Task: estimate the hybrid DFT (HSE06) result for Ag2S [Pn-3m].
Answer: calculated bandgap energy 2.73 eV
When Ag2S (P21/c) is measured, the band gap is 1.0 eV (300 K).

Task: estimate the hybrid DFT (HSE06) result for HgBr2 [I4/mmm].
Answer: calculated bandgap energy 2.97 eV
Experimentally, HgBr2 (Cmc21) has a band gap of 3.6 eV (diffuse reflectance).

Q: What does hybrid DFT (HSE06) give for Th3P4-type Ti3N4 [I-43d]?
A: The calculated bandgap energy is 1.04 eV.
In the lab, Ti3N4 (phase not stated) shows an optical gap of 0.93 eV.

Task: estimate the DFT (r2SCAN) result for CdSe [Pm-3n].
Answer: calculated bandgap energy 1.20 eV
As measured, CdSe (P63mc) has a band gap of 1.74 eV (300 K).